First-principles data

| Crystal | Space group | Case | experiment | Method | Remark | Result |
|---|---|---|---|---|---|---|
| TiNiZn2 | Fm-3m | - | - | MACE-MPA-0 (machine-learned potential) | - | shear modulus (Hill average) 42.36 GPa; Young's modulus (Hill average) 114.0 GPa; elastic constant C11 135.6 GPa; elastic constant C12 117.2 GPa; elastic constant C44 101.2 GPa; Poisson's ratio (Hill average) 0.346 |
| TaNbMo$_{2}$ | P2/m, no. 10 | uniaxial strain ∥ [100]: +2.4% | - | PET-MAD-S 1.6 (machine-learned potential) | - | energy relative to the unstrained cell 3.807 meV/atom; uniaxial stress, positive in tension 2.903 GPa |
| rutile-type zirconium(IV) oxide | - | - | ZrO2 (monoclinic, P21/c): smallest direct gap 5.3 eV (electron energy loss spectroscopy) | GW (G0W0 from PBEsol) | - | theoretical smallest direct gap 5.177 eV |
| HfTaGeO$_{6}$ | Imm2, no. 44 | at 10 GPa | - | DFT (r2SCAN) | - | density of states within about 0.2 eV of the Fermi level 0.093 states/eV per atom |
| In3AlP2As2 | Cm | - | - | GW (G0W0 from PBE) | - | theoretical band gap 1.26 eV |
| ZrSnTe4 | P3m1 | - | - | DFT (r2SCAN) | - | density of states within about 0.2 eV of the Fermi level 0.307 states/eV per atom |
| Cd$_{4}$SeTe$_{3}$ | R3m, no. 160 | - | - | DFT (r2SCAN) | - | energy relative to the Cm structure -0.60 meV/atom |
| Li$_{2}$Sr$_{2}$Mg$_{2}$O$_{5}$ | P-3m1, no. 164 | - | - | DFT (PBE) | - | static dielectric constant 16.1 |
| rutile tin(IV) oxide | P4$_{2}$/mnm, no. 136 | - | highest zone-centre phonon 779.2 cm⁻¹ (rutile, powder, Raman) | PET-MAD-S 1.6 (machine-learned potential) | without LO-TO splitting | highest zone-center phonon 760 cm-1 |
| 3C-carborundum | - | - | band gap 2.39 eV (3C, 298 K) | PBE+D3 | - | theoretical band gap 1.42 eV |
| NbMoS$_{3}$Se | P3m1, no. 156 | at 1 GPa | - | GFN1-xTB (tight binding) | doubtful: it relaxed to a cell whose proportions differ from the given one's by over 8% | volume 17.1 Å³/atom |
| KNbS2 | P63/mmc | - | - | DFT (PBE) | - | theoretical smallest direct gap 1.287 eV |
| W$_{3}$MoS$_{8}$ | Pmm2, no. 25 | under biaxial strain of -1.5% in the (010) plane, other dimensions fixed | - | PET-OMat-S+D3(BJ) (machine-learned potential) | - | energy relative to the unstrained cell 6.888 meV/atom; mean in-plane stress, positive in tension -4.322 GPa |
| CdMnSe2 | Cm | - | - | DFT (r2SCAN) | - | magnetic moment 0.00 μB/atom |
| MgZnSi$_{2}$O$_{6}$ | Cm, no. 8 | uniaxial ε_[010] = +2%, ε$_{⊥}$ = 0 | - | DFT (PBEsol) | - | energy relative to the unstrained cell 4.024 meV/atom; uniaxial stress, positive in tension 6.651 GPa |
| Ti2Nb3N5 | R-3m | -0.5% biaxial strain in the (11-20) plane | - | DFT (PBE) | - | lattice constant a 3.053 Å; lattice constant c 37.93 Å; density 7.198 g/cm³; mean distance to the nearest neighbour 2.147 Å; shortest distance from N to its first shell of neighbours 2.107 Å; longest distance from N to its first shell of neighbours 2.214 Å |
| SnGe | C2/m | +4.5% biaxial strain in the (010) plane, other dimensions held | - | GFN1-xTB (tight binding) | - | lowest optical phonon at the zone centre (negative if imaginary) 37.76 cm⁻¹ |
| tungstia (WO$_{3}$) | P4/nmm, no. 129 | biaxially strained by -0.75% in the (001) plane | - | PET-OMat-S (machine-learned potential) | without LO-TO splitting | highest zone-center phonon 1021 cm-1 |
| In$_{2}$AlP$_{2}$As | P3m1, no. 156 | at 0.5 GPa | - | DFT (PBE) | - | change in volume -0.791 % |
| Ge2Si3 | C2/m | - | - | Tersoff (force field) | - | volume 21.0 Å³/atom |
| CoPd$_{3}$Fe$_{2}$ | Amm2, no. 38 | - | - | PET-OMat-S (machine-learned potential) | - | lowest optical phonon at the zone centre (negative if imaginary) 61.37 cm⁻¹ |
| Li$_{2}$SrNb$_{2}$O$_{7}$ | Cmcm, no. 63 | biaxially strained by -1.5% in the (001) plane | unstrained Li2SrNb2O7 (Cmcm): volume 11.74 Å³/atom (diffraction) | DFT (PBE) | - | volume 11.8 Å³/atom |
| SrBi | Cmcm, no. 63 | at 1.5 GPa | - | DFT (PBEsol) | - | lattice constant a 4.743 Å; lattice constant b 12.35 Å; lattice constant c 4.682 Å; density 7.184 g/cm³; mean distance to the nearest neighbour 3.355 Å; shortest distance from Sr to its first shell of neighbours 3.355 Å |
| zincblende aluminium arsenide | F-43m, no. 216 | - | highest zone-centre phonon 363 cm⁻¹ (zinc blende, Raman) | GFN1-xTB (tight binding) | without LO-TO splitting | highest zone-center phonon 338 cm-1 |